Q: What does r2SCAN+rVV10 give for rhombohedral Tl₂IF (R-3m)?
A: The magnetic moment is 0.00 μB per atom.

Q: What does r2SCAN give for NaHfRuH6 (I-4)?
A: The mass per unit volume is 6.85 g/cm3, the energy relative to the most stable decomposition products is 61 meV per atom, the cohesive energy (E_coh) is 3.38 eV/atom and the DOS(E_F) is 0.35 per eV per atom.

Q: What does r2SCAN, of the electrons alone, at long wavelengths give for scheelite-type yttrium orthovanadate?
A: The birefringence Δn is 0.092 and the optical index n is 2.149.
In the lab, YVO4 (I41/amd) shows a size of the birefringence of 0.2225 (single crystal, at 633 nm, 298 K). In the lab, YVO4 (tetragonal, I41/amd) shows a refractive index of 2.1 (single crystal, average index).

Q: What does r2SCAN give for Ag2Ta3TeS6 (Amm2)?
A: The width of the transparency window above the lowest plasmon is 0.47 eV, the width of the spectral range with hyperbolic behavior is 0.13 eV, the chroma C* is 6, the lightness in CIE L*a*b* colour space is 64, the CIELAB a* is 4 and the colour coordinate b* is -5.

Q: What does r2SCAN give for BaSi2B2O8 (Pnma)?
A: The E_f is -3.00 eV/atom.

Task: estimate the r2SCAN+rVV10 result for Y2Tl2N (P-3m1).
Answer: V/N 21.7 Å³ per atom

Q: What does r2SCAN+rVV10 give for LiCrTe2 (P-3m1)?
A: The largest site-resolved magnetic moment is 3.18 Bohr magnetons, the saturation magnetic polarisation J_s is 0.00 T and the energy by which FM order is favored over the best competing order is -3 meV per magnetic atom.
In the lab, LiCrTe2 (P-3m1) shows an ordered moment of 2.36 μB (for Cr, 4 K, neutron powder diffraction).

Q: What does r2SCAN, for the best-conducting or the mean polarisation give for trigonal ScCa₂S₃ (P-3m1)?
A: The photon energy at which the imaginary part of the interband dielectric function reaches 1 (highest-conductivity polarization or polarization average) is 1.00 eV and the lowest plasmon energy ħω_p (highest-conductivity or averaged polarization) is 1.73 eV.

Task: estimate the linear response in r2SCAN result for orthorhombic Ru₂ThB₂ (Fddd).
Answer: e-ph coupling parameter λ from the r²SCAN meta-GGA 0.35

Task: estimate the r2SCAN result for rhombohedral PaBaP₂ (R-3m).
Answer: transport spin polarization (negative if minority spins dominate) 0.0 %, smallest unscreened plasma frequency for any polarisation direction 1.58 eV, ħω_p (largest principal component) 1.74 eV, resistivity × mean free path (ρλ) 41.0 10⁻¹⁶ Ω m², resistivity–mean free path product along the most favorable axis 37.5 10⁻¹⁶ Ω m² and resistivity times electron mean free path along the axis where the product is largest 50.5 10⁻¹⁶ Ω m²

Task: estimate the r2SCAN result for rhombohedral NiLiAs (R-3m).
Answer: V/N 14.7 Å³ per atom

Task: estimate the r2SCAN result for zircon-type scandium vanadate.
Answer: static relative permittivity 17.6